First-principles data

Within r2SCAN+D3(BJ), Sb2S3 (space group C2/m) (remark: doubtful: it includes the strain energy of another functional's geometry) is found to have a formation enthalpy of -0.33 eV per atom. When Sb2S3 (amorphous) is measured, the formation enthalpy is -35.2 kcal/mol (298 K, orange form).

C2NbSi (space group P3m1) was studied in SevenNet-l3i5 (machine-learned potential), where its elastic constant C44 equals 39.69 GPa, its isotropic Poisson ratio (VRH) equals 0.362, its polycrystalline P-wave velocity equals 7.459 km s⁻¹, its polycrystalline transverse sound velocity equals 3.471 km s⁻¹ and its Debye temperature ΘD from the average sound velocity equals 502.9 K.

Within mBJ, AgAuK4Sb2 (space group C2/m) (remark: doubtful) is found to have a directionally averaged hole effective mass (harmonic mean) of 2.032 mₑ.

AgAu2 (space group P-3m1) was studied in SevenNet-0 (machine-learned potential), where its volume equals 18.1 Å³ per atom.

Within DFT-LDA, Bi3SbSeTe5 (space group Cm) (remark: doubtful: it includes the strain energy of another functional's geometry) is found to have a formation enthalpy of -0.18 eV per atom.

a (001)-oriented Ge2LaTi surface (space group Cmcm) (4.1 Å thick layer) was studied in PET-OMat-S (machine-learned potential), where its E_surf equals 1.14 J/m².

B on the C site (B_C) in CSi (space group I4/mmm) (biaxial ε∥ = +2% on (001), doping level 1/16) was studied in DFT (r2SCAN), where its N(E) within ~0.4 eV of EF equals 0.149 states/eV per atom.

Within DFT (PBE), Ba2RuSnO6 (space group Fm-3m) is found to have a formation enthalpy of -1.91 eV per atom.

The (0001) surface of TaGeSi (space group P3212) (4.4 Å film) was studied in PET-MAD-S 1.6 (machine-learned potential), where its E_surf equals 2.01 J/m².

The (001) surface of Co (space group Fd-3m) (4.3 Å film) was studied in DFT (PBEsol), where its E_surf equals 2.82 J/m². As measured, Co (Fm-3m) has a mean surface energy of 2.282 J/m² (high temperature, near melting point).

AlIn2O6Y (space group R3) was studied in HSEsol, where its calculated largest spacing between adjacent energy levels near the Fermi level equals 4.112 eV and its calculated energy of the lowest unoccupied state relative to the highest occupied state equals 4.112 eV.

Within DFT (r2SCAN), ordered Sn0.5Ge0.5S2 (space group I41/a) is found to have a calculated minimum direct band gap of 1.657 eV.

Within TPSS, Bi on the Ta site (Bi_Ta) in Cl6Cs2Ta (space group Fm-3m) (1 out of 4) (remark: doubtful: the average over energy may be far from the value at the Fermi level itself, and can even change the other way) is found to have a N(E) within ~0.4 eV of EF of 0.324 states/eV per atom.

Within DFT (r2SCAN), a neutral O interstitial defect (O_i) in ordered Sn0.75Si0.25C (space group P-43m) (supercell size: 32 atoms) is found to have a calculated largest spacing between adjacent energy levels near the Fermi level of 1.456 eV and a calculated energy of the lowest unoccupied state relative to the highest occupied state of 1.456 eV.

Within DFT (PBEsol), a (11-20)-oriented ordered Cd0.5Zn0.5S surface (space group R3m) (3.9 Å thick layer) is found to have an E_vac − E_CBM of 3.64 eV.

AlB2P3 (space group P3m1) was studied in PET-OMat-S (machine-learned potential), where its volume equals 14.5 Å³ per atom.

Within DFT (PBE), the (110) surface of LaAlGe (space group I41md) (7.6 Å film) is found to have a calculated Eg of 0.00 eV. Measurements on bulk LaAlGe (I41md) find a band gap of 0 eV (a metal, no gap).

The (001) surface of Co2Cu3 (space group Immm) (18.9 Å film) was studied in EAM (force field), where its E_surf equals 2.32 J/m².

Within DFT (PBE), neutral antisite Al on the As sublattice (Al_As) in ordered AlAs0.5P0.5 (space group P-4m2) (supercell size: 32 atoms) is found to have a mean outward displacement of first-shell atoms from the defect site of 0.091 angstrom and a largest host-atom relaxation distance of 0.170 angstrom.

Nb2O8TaTi (space group Pm) was studied in DFT (PBEsol), where its formation enthalpy equals -2.80 eV per atom.

Within DFT (PBE), ordered Ta0.5Nb0.5C (space group Pm) (remark: doubtful: the cells may differ in a second way, such as a distortion that only some of them made, so their differences needn't come from the stated change) is found to have a N(E) within ~0.4 eV of EF of 0.471 states/eV per atom.

Co2NiRuSi8 (space group I4/mmm) was studied in GFN1-xTB (tight binding), where its volume equals 14.7 Å³ per atom.

a (110)-oriented BiCa2PSr surface (space group P4/mmm) (9.2 Å thick layer) was studied in MACE-MPA-0 (machine-learned potential), where its E_surf equals 0.42 J/m².

epsilon-In2S3 was studied in DFT (PBE), where its a-axis length equals 6.666 angstrom, its c-axis length equals 17.89 angstrom, its ρ equals 4.715 g cm⁻³, its average nearest-neighbor distance ⟨dNN⟩ equals 2.594 angstrom and its closest atom–atom distance equals 2.594 angstrom. In the lab, it shows a = 6.561, c = 17.57 Å (diffraction). In the lab, In2S3 (β, I41/amd) shows a density of 4.63 g/cm³ (300 K).